DFT-LDA predicts that Ru3Cu4Al3 (No. 6) has a theoretical energy gap of 0.00 eV.

B3LYP predicts that Cd2Zn2S3Se (P3m1) (+1.5% biaxial strain in the (0001) plane) has a theoretical energy gap of 2.20 eV.

Experimentally, As2Te3 (C2/m) has a band gap of 1.0 eV (298 K). DFT-LDA gives arsenic tritelluride (As2Te3) (No. 12) a theoretical energy gap of 0.15 eV.

mBJ gives silver nitrate (AgNO3) (No. 167) a theoretical energy gap of 2.22 eV.

SCAN predicts that SnPbBr4 (No. 10) has a theoretical energy gap of 2.28 eV.

DFT (PBE) predicts that Zr3CN (No. 161) (+2% equibiaxial strain in (0001)) has a theoretical energy gap of 0.00 eV.

DFT (PBEsol) gives germanium nitride (Ge3N4) (No. 220) a theoretical energy gap of 1.77 eV.

When Ga0.25Al0.75N (alloy, P63mc) is measured, the band gap is 5.2 eV (film, doped, 295 K, photoluminescence). DFT (PBEsol) predicts that ordered Ga0.25Al0.75N (No. 6) (+2.4% axial strain in the [100] direction) has a theoretical energy gap of 3.28 eV.

DFT (PBE) predicts that NbZrO4 (No. 31) has a theoretical energy gap of 0.00 eV.

r2SCAN meta-GGA predicts that ScFe5 (No. 191) (at a pressure of 6 GPa) has a theoretical energy gap of 0.00 eV.

HSEsol predicts that ordered MgGe0.5Si0.5N2 (No. 7) has a theoretical energy gap of 4.87 eV.

Measurements on PbHfO3 (perovskite, Pbam) find a band gap of 3.4 eV (optical measurement). MS2 gives lead hafnate (PbHfO3) (No. 87) a theoretical energy gap of 2.47 eV.

DFT-LDA gives ordered Si0.5Ge0.25Sn0.25 (No. 8) a theoretical energy gap of 0.00 eV.

DFT (PBE) gives GaScBN3 (No. 156) (fixed GaAlBN3 cell) a theoretical energy gap of 2.80 eV.

DFT (PBEsol) predicts that MnCoPt (No. 107) (+1% equibiaxial strain in (100)) has a theoretical energy gap of 0.00 eV.

r2SCAN meta-GGA gives YScGa2O6 (P-3m1) (-3% biaxial strain in the (10-10) plane) a theoretical energy gap of 3.51 eV.